Computed values

Crystal	Symmetry	Case	Functional	Cell volume per atom [Å3/atom]	experiment
Al3AsSb2	P3m1	at 2 GPa	optB86b-vdW	26.7	-
HfZr3W4N4	I4mm	-	OFR2	13.3	-
Ti2Rh	I4/mmm	-2% uniaxial strain along [001]	mBEEF	14.9	-
NaSr2AcTe2Se2	P2/m	-	PET-OMat-S (machine-learned potential)	34.2	-
bismite (bismuth oxide)	-	at 5 GPa	DFT (r2SCAN)	15.5	Bi2O3 (P21/c) at ambient pressure: volume 16.51 Å³/atom (diffraction)
Au2Ag2In3Sn5	Fmm2	-	DFT (r2SCAN)	24.7	-
Tl2MoO2S2	C2/c	-	DFT (r2SCAN)	24.2	-
full-Heusler Co2FeAl	-	-0.75% uniaxial strain along [111]	DFT (r2SCAN)	11.3	-
BaAg2SnS4	I222	-2.4% uniaxial strain along [010]	DFT (r2SCAN)	25.2	unstrained BaAg2SnS4 (I222): volume 24.78 Å³/atom (diffraction)
Cs2CdCl2Br2	I4/mmm	-	DFT (PBEsol)	34.6	-
wurtzite ZnSe	P63mc	+2% uniaxial strain along [1-100]	DFT (PBEsol)	22.5	unstrained ZnSe (P63mc): volume 22.39 Å³/atom (diffraction)
SrCu3Ag2	P6/mmm	-	vdW-DF-cx	17.9	-